DFT results

Q: What does r2SCAN give for orthorhombic palladium diselenide (remark: without LO-TO splitting)?
A: The highest-frequency Γ mode without LO–TO splitting is 266 cm⁻¹.
Experiment gives it a highest zone-centre phonon of 271.5 cm⁻¹ (orthorhombic puckered pentagonal layered, 300 K, Raman).

Q: What does PBE+U give for rubidium iron molybdate (space group P3̄m1, trigonal) (remark: without LO-TO splitting)?
A: The highest-frequency Γ mode without LO–TO splitting is 943 cm⁻¹.